{"compound": "Cs3W2Co4As6", "space_group": "I4/mmm", "method": "r2SCAN", "largest local moment [μ_B]": 0.63, "volume magnetization μ_0M [T]": 0.00, "absolute value of the spin polarization at E_F [%]": 0.0, "lowest energy among non-FM spin configurations, referenced to FM [meV per magnetic atom]": -5}
{"compound": "CeFeCoGe2", "space_group": "I-4m2", "method": "r2SCAN", "largest local moment [μ_B]": 2.48, "volume magnetization μ_0M [T]": 0.00, "absolute value of the spin polarization at E_F [%]": 0.0, "lowest energy among non-FM spin configurations, referenced to FM [meV per magnetic atom]": -5}
{"compound": "TiOF", "space_group": "P21/c", "method": "r²SCAN+D4", "remark": "the magnetic order is undecided", "largest local moment [μ_B]": 0.68, "volume magnetization μ_0M [T]": 0.34, "lowest energy among non-FM spin configurations, referenced to FM [meV per magnetic atom]": 2}
{"compound": "GdBrCl", "space_group": "P63mc", "method": "r²SCAN+rVV10", "largest local moment [μ_B]": 7.30, "volume magnetization μ_0M [T]": 0.00, "lowest energy among non-FM spin configurations, referenced to FM [meV per magnetic atom]": -1}
{"compound": "Ba2Ru", "space_group": "P-3m1", "method": "PBE", "largest local moment [μ_B]": 0.31, "volume magnetization μ_0M [T]": 0.00, "absolute value of the spin polarization at E_F [%]": 0.0, "lowest energy among non-FM spin configurations, referenced to FM [meV per magnetic atom]": -1}
{"compound": "crednerite CuMnO2", "method": "r²SCAN+U", "largest local moment [μ_B]": 3.39, "volume magnetization μ_0M [T]": 0.00, "lowest energy among non-FM spin configurations, referenced to FM [meV per magnetic atom]": -26, "experiment": "ordered moment = 3.03 μB (for Mn, 4 K, neutron powder diffraction)"}
{"compound": "gamma′-Ni3Al", "space_group": "Pm-3m", "method": "PBEsol", "largest local moment [μ_B]": 0.26, "volume magnetization μ_0M [T]": 0.19, "absolute value of the spin polarization at E_F [%]": 53, "lowest energy among non-FM spin configurations, referenced to FM [meV per magnetic atom]": 5, "experiment": "ordered moment = 0.075 μB (cubic Cu3Au type (L1_2), for Ni, magnetisation), saturation moment per atom = 0.0575 μB (L12)"}
{"compound": "CeRhGe", "space_group": "Pnma", "method": "r2SCAN", "largest local moment [μ_B]": 0.80, "volume magnetization μ_0M [T]": 0.00, "absolute value of the spin polarization at E_F [%]": 0.0, "lowest energy among non-FM spin configurations, referenced to FM [meV per magnetic atom]": -9}
{"compound": "NpO3", "space_group": "I4/mcm", "method": "HSE06", "largest local moment [μ_B]": 0.88, "volume magnetization μ_0M [T]": 0.00, "lowest energy among non-FM spin configurations, referenced to FM [meV per magnetic atom]": -10}
{"compound": "La2AlGe", "space_group": "I-4m2", "method": "PBE", "largest local moment [μ_B]": 0.13, "volume magnetization μ_0M [T]": 0.03, "absolute value of the spin polarization at E_F [%]": 17, "lowest energy among non-FM spin configurations, referenced to FM [meV per magnetic atom]": 11}
{"compound": "ThIr3B2", "space_group": "P6/mmm", "method": "r²SCAN+rVV10", "largest local moment [μ_B]": 0.11, "volume magnetization μ_0M [T]": 0.03, "absolute value of the spin polarization at E_F [%]": 10, "lowest energy among non-FM spin configurations, referenced to FM [meV per magnetic atom]": 5.4}
{"compound": "L21 Ni2MnGe", "method": "r2SCAN", "largest local moment [μ_B]": 3.68, "volume magnetization μ_0M [T]": 1.06, "absolute value of the spin polarization at E_F [%]": 21, "lowest energy among non-FM spin configurations, referenced to FM [meV per magnetic atom]": 82}
{"compound": "Zr5Ga2Si", "space_group": "I4/mcm", "method": "r2SCAN", "largest local moment [μ_B]": 0.22, "volume magnetization μ_0M [T]": 0.12, "absolute value of the spin polarization at E_F [%]": 41, "lowest energy among non-FM spin configurations, referenced to FM [meV per magnetic atom]": 5}
{"compound": "UOsB4", "space_group": "Cmmm", "method": "r2SCAN", "largest local moment [μ_B]": 1.52, "volume magnetization μ_0M [T]": 0.00, "absolute value of the spin polarization at E_F [%]": 0.0, "lowest energy among non-FM spin configurations, referenced to FM [meV per magnetic atom]": -8}
{"compound": "YCo2B2C", "space_group": "I4/mmm", "method": "r2SCAN", "largest local moment [μ_B]": 1.02, "volume magnetization μ_0M [T]": 0.00, "absolute value of the spin polarization at E_F [%]": 0.0, "lowest energy among non-FM spin configurations, referenced to FM [meV per magnetic atom]": -37}
{"compound": "V5Si3", "space_group": "P63/mcm", "method": "r2SCAN", "largest local moment [μ_B]": 1.06, "volume magnetization μ_0M [T]": 0.40}
{"compound": "ZrMnP", "space_group": "Pnma", "method": "r2SCAN", "remark": "the magnetic order is undecided", "largest local moment [μ_B]": 2.49, "volume magnetization μ_0M [T]": 0.55, "absolute value of the spin polarization at E_F [%]": 29, "lowest energy among non-FM spin configurations, referenced to FM [meV per magnetic atom]": 3, "experiment": "saturation moment per atom = 0.6333 μB (orthorhombic TiNiSi-type, single crystal, 50 K, magnetometry)"}
{"compound": "GdSAt", "space_group": "Pmmn", "method": "r²SCAN+rVV10", "largest local moment [μ_B]": 6.97, "volume magnetization μ_0M [T]": 0.00, "lowest energy among non-FM spin configurations, referenced to FM [meV per magnetic atom]": -3}
{"compound": "Cu2MnAl Heusler alloy", "space_group": "Fm-3m", "method": "r2SCAN", "largest local moment [μ_B]": 3.73, "volume magnetization μ_0M [T]": 0.86, "absolute value of the spin polarization at E_F [%]": 9, "lowest energy among non-FM spin configurations, referenced to FM [meV per magnetic atom]": 96, "experiment": "ordered moment = 3.7 μB (for Mn, 77 K, neutron diffraction), saturation magnetisation = 0.912 T (low temperature, T to 0 K)"}
{"compound": "NaNiF3", "space_group": "Cmcm", "method": "r2SCAN", "largest local moment [μ_B]": 1.71, "volume magnetization μ_0M [T]": 0.00, "lowest energy among non-FM spin configurations, referenced to FM [meV per magnetic atom]": -12, "experiment": "NaNiF3 (perovskite, Pnma): ordered moment = 2.2 μB (for Ni, neutron diffraction); NaNiF3 (phase not stated): saturation moment per atom = 0.0118 μB (in a saturating field, 77 K, weak ferromagnetic moment of canted antiferromagnet)"}
{"compound": "Ba2CuNiN2", "space_group": "P21/c", "method": "r2SCAN", "largest local moment [μ_B]": 0.68, "volume magnetization μ_0M [T]": 0.09, "absolute value of the spin polarization at E_F [%]": 97, "lowest energy among non-FM spin configurations, referenced to FM [meV per magnetic atom]": 6}
{"compound": "ReMn2Ni3", "space_group": "P4/mmm", "method": "PBE", "largest local moment [μ_B]": 3.13, "volume magnetization μ_0M [T]": 0.00, "absolute value of the spin polarization at E_F [%]": 0.0, "lowest energy among non-FM spin configurations, referenced to FM [meV per magnetic atom]": -376}
{"compound": "UFe2GeSi", "space_group": "I4mm", "method": "r2SCAN", "largest local moment [μ_B]": 2.65, "volume magnetization μ_0M [T]": 0.33, "absolute value of the spin polarization at E_F [%]": 38, "lowest energy among non-FM spin configurations, referenced to FM [meV per magnetic atom]": -49}
{"compound": "ThUGaAl3", "space_group": "R3m", "method": "PBE", "largest local moment [μ_B]": 2.38, "volume magnetization μ_0M [T]": 0.00, "absolute value of the spin polarization at E_F [%]": 0.0, "lowest energy among non-FM spin configurations, referenced to FM [meV per magnetic atom]": -8}
{"compound": "Fe3AlC", "space_group": "R-3m", "method": "r2SCAN", "largest local moment [μ_B]": 2.13, "volume magnetization μ_0M [T]": 0.00, "absolute value of the spin polarization at E_F [%]": 0.0, "lowest energy among non-FM spin configurations, referenced to FM [meV per magnetic atom]": -82}
{"compound": "GdMg2Ni9", "space_group": "R-3m", "method": "r2SCAN", "largest local moment [μ_B]": 7.06, "volume magnetization μ_0M [T]": 0.28, "absolute value of the spin polarization at E_F [%]": 51, "lowest energy among non-FM spin configurations, referenced to FM [meV per magnetic atom]": -54}
{"compound": "MnNi2Cu2", "space_group": "I4/mmm", "method": "PBEsol", "largest local moment [μ_B]": 2.51, "volume magnetization μ_0M [T]": 0.00, "absolute value of the spin polarization at E_F [%]": 0.0, "lowest energy among non-FM spin configurations, referenced to FM [meV per magnetic atom]": -221}
{"compound": "LaTi2Rh", "space_group": "Cmcm", "method": "r2SCAN", "remark": "the magnetic order is undecided", "largest local moment [μ_B]": 0.16, "volume magnetization μ_0M [T]": 0.00, "absolute value of the spin polarization at E_F [%]": 0.0, "lowest energy among non-FM spin configurations, referenced to FM [meV per magnetic atom]": -1}
{"compound": "CeCo2Ge2", "space_group": "I4/mmm", "method": "r2SCAN", "largest local moment [μ_B]": 1.05, "volume magnetization μ_0M [T]": 0.14, "absolute value of the spin polarization at E_F [%]": 17, "lowest energy among non-FM spin configurations, referenced to FM [meV per magnetic atom]": -29}
{"compound": "LaIn2", "space_group": "Imma", "method": "r2SCAN", "largest local moment [μ_B]": 0.16, "volume magnetization μ_0M [T]": 0.05, "absolute value of the spin polarization at E_F [%]": 4, "lowest energy among non-FM spin configurations, referenced to FM [meV per magnetic atom]": 17}
{"compound": "MnIBr", "space_group": "P2221", "method": "r²SCAN+rVV10", "largest local moment [μ_B]": 4.30, "volume magnetization μ_0M [T]": 0.00, "lowest energy among non-FM spin configurations, referenced to FM [meV per magnetic atom]": -68}
{"compound": "Ba2CuMoO6", "space_group": "I4/mmm", "method": "r²SCAN+U", "largest local moment [μ_B]": 0.66, "volume magnetization μ_0M [T]": 0.00, "lowest energy among non-FM spin configurations, referenced to FM [meV per magnetic atom]": -36}